HSE06 gives BaSrMgCl6 (#163) a calculated band gap of 6.72 eV.
HSE06 gives rock-salt calcium monotelluride a calculated band gap of 2.29 eV. In experiments on CaTe (Fm-3m), the optical gap is 4.1 eV.